Simulation summary

In the lab, unstrained BeO (bromellite, P63mc) shows a = 2.68, c = 4.36 Å (single crystal, X-ray diffraction). In the lab, unstrained BeO (wurtzite, P63mc) shows a density of 3.01 g/cm³ (X-ray density). wurtzite BeO (under biaxial strain of +0.75% in the (11-20) plane) was studied in r2SCAN meta-GGA, where its unit cell dimension a equals 2.707 angstrom, its unit cell dimension c equals 4.409 angstrom, its volumetric mass density equals 2.984 g/cm3, its mean nearest-neighbour (NN) spacing equals 1.648 angstrom, its shortest Be–X distance (X in the first shell) equals 1.648 angstrom and its maximum distance from Be to its first-shell neighbors equals 1.664 angstrom.
Br$_2$ICl [No. 12] (under biaxial strain of +1.5% in the (001) plane) was studied in HSE06+D3, where its unit cell dimension a equals 17.36 angstrom, its b lattice parameter equals 7.264 angstrom, its unit cell dimension c equals 5.010 angstrom, its volumetric mass density equals 3.555 g/cm3, its mean nearest-neighbour (NN) spacing equals 2.505 angstrom and its shortest Br–X distance (X in the first shell) equals 2.377 angstrom.
Al3BNP3 [Cm] (at 6 GPa) was studied in HSE06 hybrid DFT, where its unit cell dimension a equals 11.53 angstrom, its b lattice parameter equals 3.431 angstrom, its unit cell dimension c equals 6.051 angstrom, its volumetric mass density equals 2.789 g/cm3, its mean nearest-neighbour (NN) spacing equals 1.952 angstrom and its shortest B–X distance (X in the first shell) equals 1.594 angstrom.
Ta$_2$Nb$_3$ [No. 69] was studied in r2SCAN meta-GGA, where its unit cell dimension a equals 3.303 angstrom, its b lattice parameter equals 4.673 angstrom, its unit cell dimension c equals 23.40 angstrom, its volumetric mass density equals 11.78 g/cm3 and its mean nearest-neighbour (NN) spacing equals 2.859 angstrom.
Ga2Al2As3Sb [C2] was studied in r2SCAN meta-GGA, where its unit cell dimension a equals 12.94 angstrom, its b lattice parameter equals 5.796 angstrom, its unit cell dimension c equals 5.795 angstrom, its volumetric mass density equals 4.611 g/cm3, its mean nearest-neighbour (NN) spacing equals 2.482 angstrom and its conventional unit-cell parameter β equals 116.6 °.
In experiments on SiS2 (Ibam), a = 5.564 Å (structure determination, on the paper's own axes) and the density is 2.04 g/cm³ (orthorhombic). orthorhombic SiS$_2$ was studied in r2SCAN+D3(BJ), where its unit cell dimension a equals 5.501 angstrom, its b lattice parameter equals 9.598 angstrom, its unit cell dimension c equals 5.517 angstrom, its volumetric mass density equals 2.103 g/cm3, its mean nearest-neighbour (NN) spacing equals 2.131 angstrom and its avg. distance from S to its 2 NNs equals 2.131 angstrom.
Within r2SCAN meta-GGA, InAl$_2$P$_3$ [No. 44] is found to have a unit cell dimension a of 3.963 angstrom, a b lattice parameter of 11.89 angstrom, a unit cell dimension c of 5.613 angstrom, a volumetric mass density of 3.286 g/cm3, a mean nearest-neighbour (NN) spacing of 2.392 angstrom and a shortest Al–X distance (X in the first shell) of 2.361 angstrom.
In$_2$Ga$_2$S$_3$Se [No. 8] (under biaxial strain of +1% in the (100) plane) was studied in r2SCAN+D3(BJ), where its unit cell dimension a equals 16.18 angstrom, its b lattice parameter equals 3.796 angstrom, its unit cell dimension c equals 6.594 angstrom, its volumetric mass density equals 4.505 g/cm3, its mean nearest-neighbour (NN) spacing equals 2.395 angstrom and its shortest Ga–X distance (X in the first shell) equals 2.313 angstrom.
Within HSE06 hybrid DFT, BaSr3O4 [Cmmm] is found to have a unit cell dimension a of 7.438 angstrom, a b lattice parameter of 10.51 angstrom, a unit cell dimension c of 3.711 angstrom, a volumetric mass density of 5.316 g/cm3, a mean nearest-neighbour (NN) spacing of 2.600 angstrom and an avg. distance from Sr to its 6 NNs of 2.610 angstrom.
Sc$_3$RuAg$_2$ [No. 123] was studied in r2SCAN meta-GGA, where its unit cell dimension a equals 3.286 angstrom, its unit cell dimension c equals 10.37 angstrom, its volumetric mass density equals 6.700 g/cm3, its mean nearest-neighbour (NN) spacing equals 2.863 angstrom, its shortest Ag–X distance (X in the first shell) equals 2.950 angstrom and its maximum distance from Ag to its first-shell neighbors equals 3.636 angstrom.
Within HSE06 hybrid DFT, BaCa$_2$P$_2$ [No. 164] is found to have a unit cell dimension a of 4.765 angstrom, a unit cell dimension c of 7.844 angstrom, a volumetric mass density of 3.009 g/cm3, a mean nearest-neighbour (NN) spacing of 2.978 angstrom and an avg. distance from Ba to its 6 NNs of 3.416 angstrom.
Within GGA-PBEsol, ScAlN$_2$ [No. 160] is found to have a unit cell dimension a of 3.250 angstrom, a unit cell dimension c of 16.20 angstrom, a volumetric mass density of 3.359 g/cm3, a mean nearest-neighbour (NN) spacing of 1.948 angstrom, a shortest N–X distance (X in the first shell) of 1.894 angstrom and a maximum distance from N to its first-shell neighbors of 2.126 angstrom.
Measurements on RbIBr2 (phase not stated) find a density of 3.84 g/cm³. RbIBr$_2$ [No. 166] was studied in r2SCAN meta-GGA, where its unit cell dimension a equals 6.403 angstrom, its unit cell dimension c equals 12.94 angstrom, its volumetric mass density equals 4.037 g/cm3, its mean nearest-neighbour (NN) spacing equals 2.972 angstrom and its mean nearest-neighbour distance of Br equals 2.716 angstrom.
Within r2SCAN meta-GGA, In$_2$GaAs$_3$ [No. 44] is found to have a unit cell dimension a of 4.209 angstrom, a b lattice parameter of 12.64 angstrom, a unit cell dimension c of 5.970 angstrom, a volumetric mass density of 5.481 g/cm3 and a mean nearest-neighbour (NN) spacing of 2.520 angstrom.
Within r2SCAN meta-GGA, PbSnSSe [P2/m] (-0.5% uniaxial strain along [100]) is found to have a unit cell dimension a of 7.311 angstrom, a b lattice parameter of 4.246 angstrom, a unit cell dimension c of 7.370 angstrom, a volumetric mass density of 6.728 g/cm3, a mean nearest-neighbour (NN) spacing of 2.980 angstrom and a shortest Sn–X distance (X in the first shell) of 2.961 angstrom.
Within GGA-PBEsol, CdCoCu$_4$O$_6$ [No. 25] (remark: not the ground state; doubtful) is found to have a unit cell dimension a of 3.887 angstrom, a unit cell dimension c of 3.424 angstrom and an avg. NN distance at the Co site (6 neighbors) of 2.172 angstrom.